According to TM, Pt_Mg^0 (next to 8 Mg and 2 Pt) in SrMg11Pt (space group P-1) (26-atom cell) has an electronic DOS in a window of about ±0.4 eV centered on the Fermi energy of 0.499 states/eV per atom.

At the r²SCAN+D3(BJ)-ATM level, a Ga2AlAsSe3(010) slab (space group Cm) (9.7 Å film) (remark: doubtful: the cell's symmetry or starting geometry may have kept it from a lower structure) shows a calculated bandgap energy of 1.42 eV.

At the r²SCAN+D3(BJ)-ATM level, a ZrTiPd(101) slab (space group P4/mmm) (12.2 Å film) shows an electronic DOS in a window of about ±0.2 eV centered on the Fermi energy of 0.898 states/eV per atom.

At the DFT (PBEsol) level, Vac_Sn^0 in Hf3SnN2 (space group P63/mmc) (36-atom cell, from the pure elements) shows a formation energy of 2.35 eV.

At the PET-OMAD-S (machine-learned potential) level, Br_Se in chalcopyrite silver selenogallate (1 in 16) shows a substitution energy E_sub of 0.38 eV.

At the hybrid DFT (HSE06) level, Sr5Au2O8 (space group I4/mmm) (remark: doubtful: two programs disagree under PBEsol) shows a D_calc of 7.034 g/cm^3.

According to BEEF-vdW, Pb_Y in orthorhombic YVO3 (1 in 8) has an electronic DOS in a window of about ±0.4 eV centered on the Fermi energy of 0.473 states/eV per atom, a spin polarization near the Fermi level of 99.54 %, a total magnetic moment per cell of 15 Bohr magnetons and a max. atomic spin moment ms of 1.739 Bohr magnetons.

At the r²SCAN-L level, Ca2LaIr (space group Pnma) (remark: doubtful: it includes the strain energy of another functional's geometry) shows a heat of formation of -0.44 eV atom⁻¹.

At the DFT (PBEsol) level, Vac_Nd^0 in NdSeF (space group P4/nmm) (24-atom cell) (remark: doubtful) shows a total magnetic moment per cell of 18.45 Bohr magnetons and a max. atomic spin moment ms of 2.905 Bohr magnetons.

According to DFT (r2SCAN), barium vanadium trisulfide (BaVS3) (space group C2221) has a volume per atom of 22.4 Å³ per atom. Measurements on BaVS3 (C2221) find a volume of 21.73 Å³/atom (diffraction).

According to hybrid DFT (HSE06), Ti4NiPt3Ge4 (space group P-43m) has a volume per atom of 16.7 Å³ per atom.

According to DFT (r2SCAN), Ba2HfOS3 (space group Immm) has a volume per atom of 24.2 Å³ per atom.

According to rev-vdW-DF2, a neutral F interstitial in Zn8SeTe7 (space group Cm) (32-atom cell, from the pure elements) (remark: doubtful: it includes the strain energy of another functional's geometry) has a formation energy of -1.86 eV.

At the optB86b-vdW level, Ag substituting for Pd (site 1 of 2) in TiAl3-type Pd3In (space group I4/mmm) (1 in 24) (remark: doubtful: it includes the strain energy of another functional's geometry) shows a substitution energy E_sub of 0.17 eV.

According to DFT (r2SCAN), the (110) surface of Y4ZnAl (space group P4/mmm) (9.9 Å film) has an electronic DOS in a window of about ±0.2 eV centered on the Fermi energy of 1.208 states/eV per atom.

At the DFT (PBEsol) level, a Ti5Cu(100) slab (space group Cmmm) (6.0 Å film) shows a γ_surf of 1.97 J/m².

According to DFT (PBEsol), Mo_Fe in Nb2Fe3Si (space group P63/mmc) (1 in 18) (remark: doubtful) has an electronic DOS in a window of about ±0.4 eV centered on the Fermi energy of 1.008 states/eV per atom, a spin polarization near the Fermi level of -4.81 %, a total magnetic moment per cell of 0.808 Bohr magnetons and a max. atomic spin moment ms of 1.609 Bohr magnetons.

At the optB86b-vdW level, an atomically thin sheet of SnPtO4 (space group C2/m) (3 layers) shows a CBM depth below vacuum of 5.31 eV.

According to DFT-LDA, Ag_Ta (3-fold site) in epsilon-tantalum(III) nitride (space group P-62m) (1 in 18) has an electronic DOS in a window of about ±0.4 eV centered on the Fermi energy of 0.205 states/eV per atom.

At the PET-OMAD-S (machine-learned potential) level, Ti2GaSi3 (space group Amm2) shows an isotropic shear modulus μ (Hill approximation) of 97.30 GPa, a Young's modulus (Voigt–Reuss–Hill average) of 232.7 GPa, a VRH Poisson's ratio of 0.196, a longitudinal wave velocity of the polycrystalline aggregate of 7.290 km/s, a shear sound speed (polycrystalline) of 4.484 km/s and a Debye temperature derived from elastic moduli of 607.2 K.

According to DFT (PBEsol), S_F in cubic perovskite cesium strontium trifluoride (1 in 21) (remark: doubtful: two programs disagree under PBEsol) has a max. atomic spin moment ms of 0.755 Bohr magnetons.

At the DFT-LDA level, Vac_Te^0 (site 4 of 7) in Ge2Sb4STe7 (space group Cm) (42-atom cell, from the pure elements) (remark: doubtful: it includes the strain energy of another functional's geometry) shows a formation energy of 1.88 eV.

According to DFT (r2SCAN), Sr4Zn3Si (space group Pmm2) has an a of 4.420 Å, a lattice parameter b of 4.672 Å and a c lattice constant of 11.86 Å.

According to MS0, Cd3HgS4 (space group Pm) (remark: doubtful: it includes the strain energy of another functional's geometry) has an E_mix (ref. CdS and HgS, both R3m) of 1.255 meV per atom.